Simulation summary

Q: What does r2SCAN+rVV10 give for cesium tetrachlorozincate (Cs2ZnCl4) in P21/m, No. 11?
A: The net magnetic moment is 0.00 μB per atom.

Q: What does our DFT code (LDA) give for La/MgS(3 ML)/Ge(110)?
A: The electron barrier is 0.394 eV and the work of separation is 1.43 J/m².

Task: estimate the PET-OMat, on slabs that it relaxed and DFT didn't result for Na2BaSnTe4 in I-42m, No. 121 (face: (0 0 1)).
Answer: mean surface energy of the equilibrium shape, from slabs that a learned potential alone relaxed 0.22 J/m², share of the equilibrium shape on its main form of face, from slabs that a learned potential alone relaxed 32 %, flatness of the equilibrium shape, from slabs that a learned potential alone relaxed 1.01, elongation of the equilibrium shape, from slabs that a learned potential alone relaxed 1, sphericity of the equilibrium shape, from slabs that a learned potential alone relaxed 0.93 and share of the equilibrium shape on {001}, from slabs that a learned potential alone relaxed 19 %

Q: What does r2SCAN give for ThV2Si2(1 1 2) in I4/mmm, No. 139?
A: The surface energy is 1.82 J/m².

Task: estimate the r2SCAN+rVV10 result for Ba3ZrTi2O9 in Cm, No. 8.
Answer: volume 13.3 Å³ per atom

Q: What does PBEsol give for Os3IrB4 in P-6m2, No. 187?
A: The net magnetic moment is 0.00 μB per atom.

Task: estimate the VASP (PBE, rigid bands) result for H|Ge1Si1|H at +2% strain with 16.5×10¹² holes per cm².
Answer: Stark shift of the gap 25 meV

Task: estimate the B3LYP-D3(BJ) result for GeHF2(NEt2), 450 °C.
Answer: reaction energy on oxide -0.35 eV

Task: estimate the a learned potential, which relaxed it where DFT didn't result for ReSbO6 in R-3, No. 148.
Answer: volume, as a learned potential alone relaxes it 11.67 Å³ per atom, formation energy, as a learned potential alone relaxes it -1.412 eV per atom and energy above rivals, as a learned potential alone relaxes it 91 meV per atom

Q: What does r2SCAN+rVV10 give for the (11-20) surface of wurtzite InN in P63mc?
A: The surface energy is 1.72 J/m².

Q: What does PBEsol give for the cation-first AlIn3PAs3/AlIn3As4 interface with AlIn3As4 under +0.25% strain?
A: The size of the barrier's strain is 1.13 %.

Q: What does r2SCAN give for orthorhombic TiNiSi in Pnma?
A: The volume is 13.0 Å³ per atom.
As measured, TiNiSi (Pnma) has a volume of 13.19 Å³/atom (diffraction).

Q: What does r2SCAN+rVV10 give for the (100) surface of BeInF3 in Pbca?
A: The surface energy is 0.15 J/m².

Q: What does our DFT code (LDA) give for (2/3 ML Br + 1/3 ML P)/Si(111) under an applied strain of +3%?
A: The grafting energy is -0.392 eV per site.

Task: estimate the r2SCAN result for BaSiAs2 in C2/m, No. 12.
Answer: net magnetic moment 0.00 μB per atom

Task: estimate the HSE06 result for CsTaN2 in I-42d.
Answer: computed least direct gap 3.32 eV
Measurements on CsTaN2 (Fd-3m) find a band gap of 2.2 eV (powder, diffuse reflectance).

Task: estimate the PBEsol result for La2PdAg in Amm2, No. 38.
Answer: net magnetic moment 0.00 μB per atom

Task: estimate the r2SCAN result for LiPbF3(1 1 0) in Pm-3m, No. 221.
Answer: surface energy 0.44 J/m²

Q: What does PBE give for B19 Mg0.5Cd0.5(1 0 0)?
A: The surface energy is 0.49 J/m².

Q: What does r2SCAN give for SmScMg2 in Fm-3m, No. 225?
A: The volume is 25.9 Å³ per atom.

Task: estimate the r2SCAN result for strontium thioaluminate (SrAl2S4) in P4/nbm, No. 125.
Answer: computed least direct gap 4.58 eV

Task: estimate the PBEsol result for AuBe5-type UNi5.
Answer: energy to lift an f electron into the empty bands, in the Hubbard-I limit 2.0 eV

Q: What does r2SCAN give for La3CuGaS7(10-12) in P63, No. 173?
A: The surface energy is 0.60 J/m².

Task: estimate the an optimally tuned hybrid (PBE-based) result for scandium oxyhydroxide (ScO(OH)) in Cmc21, No. 36.
Answer: computed excess of the least direct gap over the band gap, by the optimally tuned hybrid 0.00 eV, tuned share of exact exchange at short range 33.8 % and spread of the Wannier function that it's tuned on 1.70 Å²

Q: What does PBE give for LaTh2 in P6/mmm?
A: The density is 9.64 g/cm³, the energy above competing phases is 170 meV/atom, the cohesive energy is 5.43 eV/atom and the states at Fermi level is 2.31 per eV per atom.

Q: What does PBE give for H3C–Si(NH)–Si–OCH3 dimers at +1.5% strain?
A: The strain and crowding energy is 1.27 eV per dimer and the ionisation energy is 3.66 eV.

Q: What does our DFT code (PBEsol) give for Ru: the Ru(0001) surface with 3 N and 2 H added, structure c25df6?
A: The energy from the start is -0.23 eV.

Task: estimate the r2SCAN result for TiNb in Pm-3m.
Answer: density 6.60 g/cm³, cohesive energy 5.47 eV/atom and states at Fermi level 1.33 per eV per atom

Task: estimate the PBE result for ZrNb4AlSn2 in I4/mcm.
Answer: net magnetic moment 0.00 μB per atom

Q: What does our DFT code (LDA) give for TiN on nitride planes Al·Al·Al·Al·Al·Al·Al·Al·Al on GaN at +0% strain, In in channel plane 4 (remark: planes in order from the GaN)?
A: The sheet density is 19.3 10¹²/cm², the least buckling of a nitride plane is 0.55 Å, the depth of the electron gas is 7.50 Å and the subband splitting is 1.01 eV.

Task: estimate the PBE result for LaThRu4(0001) in P-3m1, No. 164 (a different cut).
Answer: surface energy 1.34 J/m²

Task: estimate the r2SCAN result for K2Na2WO5 in C2/c, No. 15.
Answer: volume 16.4 Å³ per atom